CdSO4 (R-3) by r2SCAN+rVV10 -> mass density 4.67 g/cm³, energy above the lowest-energy combination of other phases 125 meV atom⁻¹, cohesive energy per atom 4.09 eV/atom [observed: CdSO4 (Pmn21): density = 4.69 g/cm³ (293 K)]
antifluorite K<sub>2</sub>Te by HSE06 hybrid DFT -> computed band-gap energy 2.92 eV
NaCu4Sb2 (R-3m) by r2SCAN+rVV10 -> net spin moment 0.00 Bohr magnetons per atom
Ge<sub>2</sub>AsN<sub>2</sub> (Cmc2<sub>1</sub>) by the learned potential PET-MAD, at its own relaxed structure and not DFT's -> MLIP-relaxed volume 15.72 Å³/atom, formation energy of the structure optimised solely with a machine-learnt potential 0.018 eV/atom, energy above the convex hull after relaxation with a machine-learned potential alone 141 meV atom⁻¹
EuIr2GeAs (I4mm) by r2SCAN meta-GGA -> mass density 12.27 g/cm³, cohesive energy per atom 5.37 eV/atom, total DOS at the Fermi energy 0.45 per eV per atom
MoIrAl (F-43m) by r2SCAN+D4 -> average volume per atom 17.0 Å³/atom
V<sub>2</sub>CoB<sub>5</sub> (Cmcm) by DFT (PBE) -> mass density 5.70 g/cm³, energy above the lowest-energy combination of other phases -1 meV atom⁻¹, cohesive energy per atom 6.55 eV/atom, total DOS at the Fermi energy 0.41 per eV per atom
KAsO<sub>3</sub> (Pbcm) by G0W0 from r2SCAN, before the exciton -> computed G0W0 band gap without excitonic effects 6.28 eV
orthorhombic Co<sub>3</sub>V<sub>2</sub>O<sub>8</sub> by r2SCAN+U+rVV10 -> mass density 4.75 g/cm³, energy above the lowest-energy combination of other phases -29 meV atom⁻¹ [observed: density = 4.69 g/cm³ (orthorhombic stable form, X-ray density, X-ray diffraction)]
MnCoH (P4/mmm) by DFT (PBE) -> net spin moment 0.14 Bohr magnetons per atom
ZnInAlTe<sub>4</sub> (I-4) by HSE06 hybrid DFT -> E<sub>f</sub> -0.56 eV/atom
Al1 Li1 Se2 (I-42d) by r2SCANh -> computed band-gap energy 4.10 eV [observed: Al1 Li1 Se2 (Pna21): band gap = 3.6 eV (powder, optical band gap)]